Calculations on In2GaAlN4 (space group I-42m) with GFN1-xTB (tight binding) yield a volume per atom of 14.7 Å³ per atom. Calculations on CoAs (space group P63/mmc) with LDA yield a volume per atom of 12.9 Å³ per atom. Measurements on CoAs (Cmcm) find a volume of 13.43 Å³/atom (diffraction). With rSCAN, we obtain for β-Si3N4 (started as P63/m) a volume per atom of 10.3 Å³ per atom. In experiments on it, the volume is 10.40 Å³/atom (295 K, diffraction). Calculations on TaNbRu5Pt (space group Pmm2) (-1% biaxial strain in the (001) plane) with MACE-MPA-0 (machine-learned potential) yield a volume per atom of 15.0 Å³ per atom. Calculations on CoFe (space group Pmm2) with PBEsol yield a volume per atom of 10.9 Å³ per atom. As measured, CoFe (Pm-3m) has a volume of 11.66 Å³/atom (diffraction). With SevenNet-l3i5 (machine-learned potential), we obtain for TaO2 (space group I41/amd) a volume per atom of 12.3 Å³ per atom. Experiment gives TaO2 (I41/a) a volume of 11.31 Å³/atom (diffraction). With PBEsol, we obtain for MgGa2GeN4 (space group Pmm2) a volume per atom of 11.6 Å³ per atom. Calculations on Pb2ZrTiO6 (space group P4mm) (+0.8% biaxial strain in the (001) plane) with SevenNet-l3i5 (machine-learned potential) yield a volume per atom of 14.3 Å³ per atom. With LDA, we obtain for CuAu-ordered AlGaN2 a volume per atom of 10.7 Å³ per atom. With PBE, we obtain for Na4Cl3Br (space group I4/mmm) (-0.75% biaxial strain in the (100) plane) a volume per atom of 23.8 Å³ per atom. Calculations on Cd3Br4Cl2 (space group P-1) (-2.4% biaxial strain in the (100) plane) with MACE-MPA-0+D3(BJ) (machine-learned potential) yield a volume per atom of 26.6 Å³ per atom. Calculations on zinc-blende AlP with PBE yield a volume per atom of 20.9 Å³ per atom. Calculations on Sc5InN6 (space group P4/mmm) with PET-OMat-S+D3(BJ) (machine-learned potential) yield a volume per atom of 11.5 Å³ per atom. Calculations on FeTi2P2Cl2 (space group Cm) with PBE (remark: doubtful) yield a volume per atom of 18.9 Å³ per atom. Calculations on Ni5AuSn2 (space group Amm2) with PET-OMat-S (machine-learned potential) yield a volume per atom of 13.9 Å³ per atom. Calculations on hexagonal diamond Si (space group P63/mmc) with PET-MAD-S 1.6 (machine-learned potential) yield a volume per atom of 20.2 Å³ per atom. Measurements on Si (Fd-3m) find a volume of 20.02 Å³/atom (298 K, diffraction). Calculations on hexagonal close-packed Ca (started as hcp) with PET-OMat-S (machine-learned potential) yield a volume per atom of 42.4 Å³ per atom. When Ca (Fm-3m) is measured, the volume is 43.34 Å³/atom (diffraction). With r2SCAN+rVV10, we obtain for Al2SeS (space group R3m) a volume per atom of 23.3 Å³ per atom. Calculations on Cd3GeS4 (space group R3m) with PBEsol yield a volume per atom of 19.6 Å³ per atom. With rev-vdW-DF2, we obtain for GaP (space group P63/mmc) (at 3 GPa) a volume per atom of 21.7 Å³ per atom. As measured, GaP (F-43m) at ambient pressure has a volume of 20.24 Å³/atom (diffraction). With PET-OMAD-S (machine-learned potential), we obtain for GeSi3 (space group Pmm2) (at 1 GPa) a volume per atom of 20.4 Å³ per atom. Calculations on BaGeF6 (space group R-3m) (+2.4% biaxial strain in the (0001) plane) with PBE yield a volume per atom of 15.2 Å³ per atom. As measured, unstrained BaGeF6 (R-3m) has a volume of 13.63 Å³/atom (diffraction). Calculations on InGa2Al3N6 (space group P3m1) (-2.4% biaxial strain in the (10-10) plane) with PET-OMat-S+D3(BJ) (machine-learned potential) yield a volume per atom of 11.2 Å³ per atom. With PBEsol, we obtain for CsRbSCl6 (space group I-4m2) a volume per atom of 27.9 Å³ per atom. Calculations on CsInHf2O6 (space group P4/mmm) with PBE yield a volume per atom of 14.3 Å³ per atom. With PBE+D3(BJ), we obtain for 3R-MoS2 (+0.8% uniaxial strain along [11-20]) a volume per atom of 17.2 Å³ per atom. Measurements on unstrained MoS2 (R3m) find a volume of 17.68 Å³/atom (diffraction). With PBEsol, we obtain for InCu7O4 (space group P2/m) a volume per atom of 13.8 Å³ per atom. Calculations on Hf2ZrSnS8 (space group I-42m) with PET-MAD-S 1.6 (machine-learned potential) yield a volume per atom of 20.9 Å³ per atom. Calculations on cubic PbZrO3 with SevenNet-l3i5 (machine-learned potential) yield a volume per atom of 14.9 Å³ per atom. When PbZrO3 (Pbam) is measured, the volume is 14.25 Å³/atom (300 K, diffraction). Calculations on V2S5 (space group Cmmm) with PET-OMat-S (machine-learned potential) yield a volume per atom of 22.0 Å³ per atom. With WC, we obtain for Cs4BiNbCl12 (space group R-3m) a volume per atom of 29.7 Å³ per atom. Calculations on Rb2K2Co3O6 (space group C2/m) with PBE+U yield a volume per atom of 18.2 Å³ per atom.